Compound & Symmetry & System & Theory & Result & measured \\
\hline
C-type Sc2O3 & - & - & MACE-MPA-0 (machine-learned potential) & average volume per atom 12 Å3/atom & volume = 11.80 Å³/atom (diffraction) \\
B2 CoAl & Pm-3m & - & DFT-PBEsol & average volume per atom 11 Å3/atom & - \\
cubic Ru3W & No. 221 & - & r2SCAN+rVV10 & C44 250.8 GPa; Poisson's ratio νH in the Hill approximation 0.269; longitudinal sound speed in the polycrystalline material 6.412 km/s; S-wave velocity of the polycrystalline material 3.607 km/s; θD from the mean sound velocity 495.0 K & - \\
tetragonal In3N2Sb & No. 119 & - & MACE-MPA-0 (machine-learned potential) & VRH shear modulus G 9.62 GPa; isotropic Young's modulus in the Voigt–Reuss–Hill (VRH) scheme 27.54 GPa; C11 86.77 GPa; C12 55.09 GPa; C13 61.55 GPa; C33 75.82 GPa & - \\
trigonal Sn3La2SrO9 & No. 164 & at 2.5 gigapascals & DFT-PBEsol & calculated band gap 0.0 eV & - \\
Cs3RbCl4 & I4/mmm & - & PET-OMat-S (machine-learned potential) & average volume per atom 36 Å3/atom & - \\
monoclinic Co2NaF7 & No. 15 & - & PBE+U & magnetization M 0.0 μB/atom & - \\
hexagonal NbZrN2 & No. 187 & +1.5% [11-20] uniaxial strain & PET-OMat-S (machine-learned potential) & strain-induced change in total energy 3.076 meV/atom; σ (uniaxial, tension positive) 5.937 GPa & - \\